Q: What does MS-B86bl give for double perovskite Cs₂KAgF₆?
A: The volume is 22 Å^3/atom.
Experiment gives it a volume of 19.31 Å³/atom (diffraction).

Q: What does PBEsol give for MgSc₂Ir (#123)?
A: The volume is 20 Å^3/atom.